Calculated properties

Q: What does SevenNet-l3i5 (machine-learned potential) give for AgTiZr (P4/nmm, no. 129)?
A: The volume per atom is 19.3 A^3/atom.

Q: What does SevenNet-l3i5 (machine-learned potential) give for Sr₂Sb₂O₇ (Cmc2₁, no. 36)?
A: The volume per atom is 14.5 A^3/atom.

Q: What does PET-MAD-S 1.6 (machine-learned potential) give for Mo₂V₃TiHf (C2/m, no. 12)?
A: The volume per atom is 15.6 A^3/atom.

Task: estimate the DFT-PBEsol result for PtWCr₂ (Ama2, no. 40).
Answer: volume per atom 13.5 A^3/atom

Task: estimate the r2SCAN+rVV10 result for Zn₃Ni₂Pd₂ (R-3m, no. 166).
Answer: volume per atom 12.7 A^3/atom

Experimentally, Se (P21/c) has a volume of 28.47 Å³/atom (173 K, diffraction).
Q: What does DFT-PBEsol give for Se (Pm-3m)?
A: The volume per atom is 21.7 A^3/atom.

Task: estimate the SevenNet-0 (machine-learned potential) result for Al₃ZnCo₂ (P4/mmm, no. 123) (remark: doubtful: it relaxed to a cell whose proportions differ from the given one's by over 8%).
Answer: volume per atom 13.1 A^3/atom

Q: What does DFT-PBEsol give for TiWCo4Ru2Al4 (Pmm2)?
A: The volume per atom is 12.5 A^3/atom.

Task: estimate the MACE-MPA-0 (machine-learned potential) result for CsCl-type AlRh.
Answer: volume per atom 13.5 A^3/atom

Q: What does PET-OMat-S (machine-learned potential) give for Ni₄FeMn₅ (P4/m, no. 83)?
A: The volume per atom is 12.2 A^3/atom.

Q: What does DFT-HSE06 give for Zn₃BeSe₄ (P-43m, no. 215)?
A: The volume per atom is 21.5 A^3/atom.

Q: What does DFT-HSE06 give for MnTlCl₃ (Pnma, no. 62)?
A: The volume per atom is 26.3 A^3/atom.

Task: estimate the PET-OMat-S (machine-learned potential) result for LaSrNSe (Pca2₁, no. 29).
Answer: volume per atom 27.3 A^3/atom

Q: What does MS-B86bl give for UHfN₂ (P4/mmm, no. 123)?
A: The volume per atom is 12.7 A^3/atom.

Q: What does MACE-MPA-0 (machine-learned potential) give for Ta2MoSi2 (P4/mbm)?
A: The volume per atom is 14.8 A^3/atom.

In the lab, Cu8BaP4 (I4/m) shows a volume of 15.49 Å³/atom (diffraction).
Task: estimate the PET-OMat-S (machine-learned potential) result for Cu₈BaP₄ (P-1, no. 2).
Answer: volume per atom 15.5 A^3/atom

Task: estimate the PET-OMAD-S (machine-learned potential) result for AuRbS₂ (Cmcm, no. 63).
Answer: volume per atom 33.1 A^3/atom

Task: estimate the DFT-r2SCAN result for HgPbSe₂ (P3m1, no. 156).
Answer: volume per atom 30.2 A^3/atom

Task: estimate the DFT-PBEsol result for Be2HgZnTe4 (P3m1).
Answer: volume per atom 26.4 A^3/atom

Task: estimate the PET-OMat-S (machine-learned potential) result for GaGe₂Bi (I-42d, no. 122).
Answer: volume per atom 28.8 A^3/atom

Task: estimate the Stillinger-Weber (force field) result for ordered Cd₀.₈Zn₀.₂Se₀.₂Te₀.₈ (I-4m2, no. 119).
Answer: volume per atom 31.5 A^3/atom

Measurements on TiC (Fm-3m) find a volume of 10.13 Å³/atom (diffraction).
Q: What does MACE-MPA-0 (machine-learned potential) give for rock-salt TiC (Fm-3m, no. 225)?
A: The volume per atom is 10.2 A^3/atom.

Task: estimate the DFT-r2SCAN result for Al₅Cu₃Co (I-4m2, no. 119) (remark: doubtful).
Answer: volume per atom 15.3 A^3/atom

Task: estimate the DFT (LDA) result for Al₂Tl₄Ca₃ (C2/m, no. 12).
Answer: volume per atom 24.5 A^3/atom